Q: What does r2SCAN meta-GGA give for molybdenum manganese silicide (Mo5Mn6Si8) in Pnma, no. 62?
A: The bulk modulus B is 169 GPa.

Task: estimate the r2SCAN meta-GGA result for gallium tin oxide (GaSnO2) in R-3m, no. 166.
Answer: bulk modulus B 146 GPa

Task: estimate the r2SCAN+rVV10 result for terbium palladium germanide (Tb2PdGe2) in C2/m, no. 12.
Answer: bulk modulus B 103 GPa

Task: estimate the r2SCAN meta-GGA result for intermetallic LaPt5 in P6/mmm, no. 191.
Answer: bulk modulus B 195 GPa

Q: What does r2SCAN meta-GGA give for intermetallic Co7Ni2 in P-31m, no. 162?
A: The bulk modulus B is 217 GPa.

Q: What does r2SCAN meta-GGA give for Ni6AlGe in Fm-3m?
A: The bulk modulus B is 208 GPa.

Task: estimate the r2SCAN+rVV10 result for Sc3Ge7 in Cmmm.
Answer: bulk modulus B 89 GPa

Q: What does r2SCAN meta-GGA give for Zr4BN3 in C2/m, no. 12?
A: The bulk modulus B is 234 GPa.

Q: What does r2SCAN meta-GGA give for HfGeS in P4/nmm, no. 129?
A: The bulk modulus B is 133 GPa.

Task: estimate the r2SCAN+rVV10 result for CdC6H6O6N2·5H2O in C2/c, no. 15.
Answer: bulk modulus B 21 GPa

Q: What does r2SCAN meta-GGA give for Co5Ni7 in P4/mmm?
A: The bulk modulus B is 221 GPa.

Task: estimate the r2SCAN+rVV10 result for Y3AsTe3 in P21/m, no. 11.
Answer: bulk modulus B 45 GPa

Task: estimate the r2SCAN+rVV10 result for orthorhombic Gd2TiO5.
Answer: bulk modulus B 146 GPa

Task: estimate the r2SCAN meta-GGA result for Heusler ScNi2Sn.
Answer: bulk modulus B 142 GPa

As measured, FeB4 (Pnnm) has a bulk modulus of 252 GPa (orthorhombic Pnnm, 300 K, single crystal X-ray diffraction in diamond anvil cell).
Task: estimate the r2SCAN meta-GGA result for oP10-FeB4.
Answer: bulk modulus B 283 GPa

Task: estimate the r2SCAN+rVV10 result for gallium tin bromide (Ga2SnBr6) in R3, no. 146.
Answer: bulk modulus B 11 GPa

Task: estimate the DFT (PBEsol) result for Sc2Ru in Fd-3m.
Answer: bulk modulus B 110 GPa

Q: What does r2SCAN meta-GGA give for intermetallic Tc3CoRu9 in Pm, no. 6?
A: The bulk modulus B is 288 GPa.

Q: What does r2SCAN+rVV10 give for trirutile CrTa2O6 in P42/mnm, no. 136?
A: The bulk modulus B is 240 GPa.

Q: What does r2SCAN+rVV10 give for potassium dysprosium copper sulfide (K2Dy4Cu4S9) in C2/m, no. 12?
A: The bulk modulus B is 65 GPa.

Task: estimate the r2SCAN meta-GGA result for niobium rhenium boride (Nb2ReB2) in P4/mbm, no. 127.
Answer: bulk modulus B 301 GPa

Q: What does r2SCAN+rVV10 give for TlTeS in P1, no. 1?
A: The bulk modulus B is 19 GPa.

Q: What does r2SCAN meta-GGA give for tantalum cobalt germanide (Ta4CoGe) in P4/mcc, no. 124?
A: The bulk modulus B is 222 GPa.

Task: estimate the r2SCAN+rVV10 result for CuPt-ordered Ga0.5Al0.5As.
Answer: bulk modulus B 76 GPa